DFT results

BLYP gives hcp Cd a volume of 24.9 Å³ per atom. As measured, Cd (P63/mmc) has a volume of 21.59 Å³/atom (diffraction).